DFT-r2SCAN run on Ca2Ni3Sn [R-3m, #166] finished: phonon-limited resistivity at 300 K = 28.0 μΩ cm
MACE-MPA-0 (machine-learned potential) run on Gd2Si2O7 [C2/m], +1.5% biaxial strain in the (100) plane (remark: without LO-TO splitting) finished: top optical phonon = 1022 cm-1
DFT-PBEsol run on S2Sc2Se [Pm, #6] finished: volume = 22.1 Å³/atom
DFT-r2SCAN run on scheelite-type BaO4W [I41/a, #88] finished: static permittivity = 8.7; vs measured: static permittivity 8.2 (ceramic, microwave)
GAM run on Ga3Hf5N3Zr [Cm, #8] finished: energy of formation = -0.80 eV/atom
DFT-r2SCAN run on Au2ZrAl [P4/mmm], on the lattice of Au2AgAl finished: mean distance to the nearest neighbour = 2.732 Å, mean distance from the Zr site to its 14 nearest neighbours = 3.062 Å
PET-OMAD-S (machine-learned potential) run on BiK2S4Y [P2/m, #10], +1.5% uniaxial strain along [100] finished: energy relative to the unstrained cell = 1.254 meV/atom, uniaxial stress, positive in tension = 1.046 GPa
DFT-PBEsol run on MoSeTe [P-3m1, #164] finished: density of states within about 0.2 eV of the Fermi level = 0.477 states/eV per atom
DFT-PBEsol run on MgO4Sc2 [Cmce, #64] (remark: without LO-TO splitting) finished: top optical phonon = 677 cm-1
OFR2 run on H8HfZr3 [I4/mmm, #139] finished: density of states within about 0.4 eV of the Fermi level = 0.217 states/eV per atom, energy of mixing from ZrH2 and HfH2 in the I4/mmm structure = -1.514 meV/atom
DFT-HSE06 run on AlCdGaSTe3 [P1, #1] finished: computed band gap = 2.42 eV
DFT-r2SCAN run on GaGeV4 [P4/mmm, #123], -1% biaxial strain in the (001) plane finished: volume = 13.4 Å³/atom
DFT-r2SCAN run on Rb2PbCd2Se4 [C2/m], +3% uniaxial strain along [010], other dimensions held finished: mean distance to the nearest neighbour = 2.904 Å, shortest distance from Cd to its first shell of neighbours = 2.588 Å, longest distance from Cd to its first shell of neighbours = 2.793 Å
MS2 run on rock-salt OSr [Fm-3m, #225], +2.4% biaxial strain in the (110) plane, other dimensions held finished: computed band gap = 3.54 eV; vs measured: unstrained OSr (Fm-3m): band gap 6.0 eV
DFT-r2SCAN run on HfMoRhZr [P4mm, #99], at 3 GPa (remark: without LO-TO splitting) finished: top optical phonon = 221 cm-1
r2SCAN+rVV10 run on Mg3Zr [Cmmm, #65] finished: density of states within about 0.2 eV of the Fermi level = 0.685 states/eV per atom, mean Fermi velocity = 4.486 10⁵ m/s
PET-OMAD-S (machine-learned potential) run on As3In5PSb [Imm2, #44] finished: volume = 28.8 Å³/atom
PET-OMAD-S (machine-learned potential) run on Ir4P4Se3Te [R3, #146] finished: shear modulus (Hill average) = 104.4 GPa, Young's modulus (Hill average) = 260.7 GPa, elastic constant C11 = 313.0 GPa, elastic constant C12 = 107.8 GPa, elastic constant C13 = 110.0 GPa, elastic constant C33 = 279.7 GPa
r2SCAN+rVV10 run on Al3NiTa2 [R-3m, #166] finished: density of states within about 0.2 eV of the Fermi level = 0.471 states/eV per atom
DFT-HSE06 run on Ca2P2O7 [C2/m] finished: computed smallest direct gap = 7.432 eV, hole mass (harmonic mean over directions) = 2.497 m_e
DFT-PBEsol run on AuZn4Zr [P6/mmm, #191] finished: density of states within about 0.2 eV of the Fermi level = 0.398 states/eV per atom
DFT-HSE06 run on GeMg2PbSb4 [I-4, #82] finished: energy of formation = -0.12 eV/atom
DFT-HSE06 run on PdSn [P63/mmc] finished: volume = 20.0 Å³/atom; vs measured: PdSn (Pnma): volume 18.74 Å³/atom (diffraction)
BEEF-vdW run on C3Hf3Ta2V [P3m1, #156] finished: density of states within about 0.2 eV of the Fermi level = 0.770 states/eV per atom